DFT results

When zinc-blende boron phosphide (F$\bar{4}$3m) (at 6 GPa) is calculated with GW (G₀W₀@PBE), the calculated energy gap is 1.9 eV. As measured, BP (F-43m) at ambient pressure has a band gap of 2.1 eV. We ran HSE06@PBE on CaMg$_2$Bi$_2$ (P$\bar{3}$m1) and found that its calculated E$_g$^dir is 1.158 eV. When potassium chloride (KCl) is calculated with HSE06@PBE, the calculated energy gap is 6.6 eV. When it is measured, the band gap is 8.4 eV (rocksalt). When TaNb (Pm$\bar{3}$m) is calculated with r2SCAN, the λ$_{ep}$ is 1.224 and the mean free path l$_e$ of conduction electrons at 300 K is 2.854 nm. Experiment gives TaNb (alloy, Im-3m) an electron–phonon coupling constant of 0.708 (by McMillan's formula). When Al3PAs2 (I-4m2) is calculated with GW (G₀W₀@PBE), the calculated E$_g$^dir is 2.496 eV. When BAlN$_2$ (P3m1) is calculated with PBEsol, the G$_{VRH}$ is 143.8 GPa, the Young's modulus E in the Hill approximation is 362.5 GPa, the elastic stiffness c11 is 438.6 GPa, the elastic stiffness c12 is 160.3 GPa and the elastic stiffness c13 is 112.5 GPa. We ran r2SCAN on potassium hexafluoronickelate (K$_2$NiF$_6$) (Fm$\bar{3}$m) and found that its average volume per atom is 14 Å3/atom. When zinc-blende boron arsenide (+3% uniaxial strain along [111]) is calculated with LDA, the CBM effective mass is 0.31 m0. We ran PBEsol on Mo$_3$Ag (Pm$\bar{3}$m) and found that its B$_0$ is 245 GPa. When β-cesium chloride is calculated with PET-OMAD-S (machine-learned potential), the G$_{VRH}$ is 6.57 GPa, the Young's modulus E in the Hill approximation is 17.13 GPa, the elastic stiffness c11 is 33.14 GPa, the elastic stiffness c12 is 5.32 GPa, the elastic stiffness c44 is 3.76 GPa and the Poisson's ratio (Voigt–Reuss–Hill average) is 0.304. In experiments on CsCl (Pm-3m), the shear modulus is 10.1 GPa (298 K, Hill average of single-crystal elastic constants, ultrasonic). In experiments on CsCl (cubic, Pm-3m), the Young's modulus is 25 GPa (polycrystal, 293 K) and the Poisson's ratio is 0.27 (293 K, polycrystal average from single-crystal data). We ran PBE+D4 on CsRbH$_2$ (P4/mmm) and found that its m$_h$* (harmonic average over directions) is 0.698 m0 and its mixing enthalpy with respect to Fm$\bar{3}$m CsH and Fm$\bar{3}$m RbH is 13.56 meV atom⁻¹. When MgCdHgS$_3$ (P3m1) is calculated with PBE, the calculated energy gap is 0.8 eV. When TiW3 (Cmmm) is calculated with PBEsol, the calculated density is 15.88 g/cm³, the ⟨d$_{NN}$⟩ is 2.718 Å, the a is 3.152 Å, the lattice constant b is 4.477 Å, the c-axis length is 8.882 Å and the W-site bond length averaged over the 8 nearest neighbours is 2.729 Å. We ran PET-OMAD-S (machine-learned potential) on InAl2N3 (P3m1) (remark: without LO-TO splitting) and found that its highest Γ-point phonon frequency is 775 1/cm. When SnGeSSe (R3m) (+1.5% biaxial strain in the (0001) plane) is calculated with optB88-vdW, the strain energy per atom is 2.706 meV atom⁻¹ and the average in-plane normal stress (+ tensile, − compressive) is 1.183 GPa. When LaAuGe (P63mc) (-0.8% uniaxial strain along [0001]) is calculated with r2SCAN (remark: doubtful), the average DOS within approximately ±0.2 eV of the Fermi level is 0.168 states/eV per atom. We ran HSE03 on rock-salt cadmium telluride (Fm$\bar{3}$m) and found that its calculated energy gap is 0.0 eV. When CdTe (zincblende, F-43m) is measured, the band gap is 1.43 eV (298 K). When titania (TiO$_2$) (Pnma) is calculated with PBEsol (remark: without LO-TO splitting), the highest Γ-point phonon frequency is 1007 1/cm. When TiO2 (rutile, P42/mnm) is measured, the highest zone-centre phonon is 826 cm⁻¹ (Raman). We ran LDA (VWN) on cubic disodium sulfide (at 8 GPa) and found that its calculated energy gap is 3.0 eV. We ran r2SCAN on Sn$_2$GeSi (P$\bar{4}$m2) (+2% uniaxial strain along [001]) and found that its average strain perpendicular to the loading direction is -0.564 %. We ran PET-MAD-S 1.6 (machine-learned potential) on PbZnSe$_2$ (P$\bar{4}$m2) (on the lattice of CdZnSe2) and found that its lowest zone-centre optic mode frequency (negative when imaginary) is -39.83 1/cm. We ran r2SCAN on purple plague (AuAl2) (Fm-3m) (+1% biaxial strain in the (001) plane) and found that its resistivity ρ at 300 K is 6 uOhm cm. Experiment gives unstrained AuAl2 (Fm-3m) a resistivity of 8 μΩ cm. We ran PBEsol on lanthanum(III) sulfide (La$_2$S$_3$) (P$\bar{3}$m1) (remark: without LO-TO splitting) and found that its highest Γ-point phonon frequency is 267 1/cm. When GeC (R-3m) (+1.2% uniaxial strain along [0001]) is calculated with PBE+D3, the CBM effective mass is 0.30 m0. We ran MS2 on zinc telluride (ZnTe) (at 1.5 GPa) and found that its average volume per atom is 27 Å3/atom. Measurements on ZnTe (F-43m) at ambient pressure find a volume of 28.22 Å³/atom (diffraction). When niningerite (magnesium sulphide) is calculated with PBEsol, the B$_0$ is 78 GPa. In the lab, MgS (Fm-3m) shows a bulk modulus of 78.9 GPa (powder, high-pressure equation of state). When CoNi$_3$Al$_4$ (Im$\bar{3}$m) is calculated with MEAM (force field), the average volume per atom is 12 Å3/atom. We ran r2SCAN on aluminum (Al) and found that its resistivity ρ at 300 K is 2 uOhm cm. In experiments on it, the resistivity is 2.7 μΩ cm. When NaCl-type lutetium mononitride is calculated with WC, the calculated energy gap is 0.0 eV. Measurements on LuN (Fm-3m) find a band gap of 1.6 eV (rock-salt). We ran PBEsol on ruthenium metal (Ru) (at 1.5 GPa) and found that its calculated energy gap is 0.0 eV. As measured, Ru (hexagonal, P63/mmc) at ambient pressure has a band gap of 0 eV (a metal, no gap). We ran WC on Ti$_2$AlC MAX phase (P6$_3$/mmc) (-1.5% biaxial strain in the (0001) plane) and found that its average DOS within approximately ±0.2 eV of the Fermi level is 0.365 states/eV per atom. We ran r2SCAN on TiMoGe (P3m1) and found that its lowest zone-centre optic mode frequency (negative when imaginary) is 138.3 1/cm.